With SCAN, we obtain for a (11-20)-oriented surface of C2 Si1 in P3m1 (5.9-Å-thick slab) a calculated E<sub>g</sub> of 0.51 eV.
Calculations on Nb1 P3 Ta1 W1 in P3m1 with DFT (r2SCAN) yield a density of states within about 0.4 eV of the Fermi energy of 0.329 states/eV per atom.
Calculations on the Fe<sub>i</sub><sup>0</sup> defect in ilmenite TiFeO<sub>3</sub> in R-3 (40 atoms/cell) with DFT-PBEsol yield a largest host-atom relaxation distance of 0.402 Å.
With PET-OMat-S (machine-learned potential), we obtain for Pt2Pd3 in C2/m a formation enthalpy of -0.04 eV per atom.
With DFT (r2SCAN), we obtain for a (110)-oriented surface of ZB gallium arsenide (6.1-Å-thick slab) a ⟨d<sub>NN</sub>⟩ of 2.441 Å, a film thickness t from the outermost nuclear positions of 4.471 Å and a shortest interatomic distance of 2.426 Å.
Calculations on a (110)-oriented surface of ordered Ta<sub>0.25</sub>Nb<sub>0.75</sub> in Fm-3m (6.9-Å-thick slab) with DFT-PBE yield a density of states within about 0.2 eV of the Fermi energy of 1.325 states/eV per atom.
With PBE+D3(BJ), we obtain for a (100)-oriented surface of ordered Sn<sub>0.5</sub>Si<sub>0.5</sub>O<sub>2</sub> in P2<sub>1</sub> (4.6-Å-thick slab) a valence band maximum below the vacuum level of 7.98 eV.
With rev-vdW-DF2, we obtain for a sheet of Hf3 S4 Se2 in C2/m (N = 2 layers) a hole effective mass (harmonic mean over directions) of 0.222 m_0.
Calculations on Zr substituting for Y in YRu2Si2 in I4/mmm (1 in 5) with DFT (r2SCAN) yield an energy of substitution of 0.75 eV.
Calculations on the Nb<sub>Ti</sub> defect (next to 4 Ge and 6 Si) in Ge1 Si1 Ti1 in F222 (Nb doping level: 12.5%) with DFT-PBE yield a density of states within about 0.4 eV of the Fermi energy of 0.338 states/eV per atom.
Calculations on ordered Zn<sub>0.75</sub>Cd<sub>0.25</sub>Se in P-43m with PBE0 yield a calculated E<sub>g</sub> of 2.45 eV. Measurements on Zn0.75Cd0.25Se (alloy, F-43m) find a band gap of 2.46 eV (film, 15 K, photoluminescence).
With DFT-PBE, we obtain for a (100)-oriented surface of beta-NaFeO2-type magnesium silicon nitride (13.3-Å-thick slab) a surface energy γ of 1.87 J m⁻².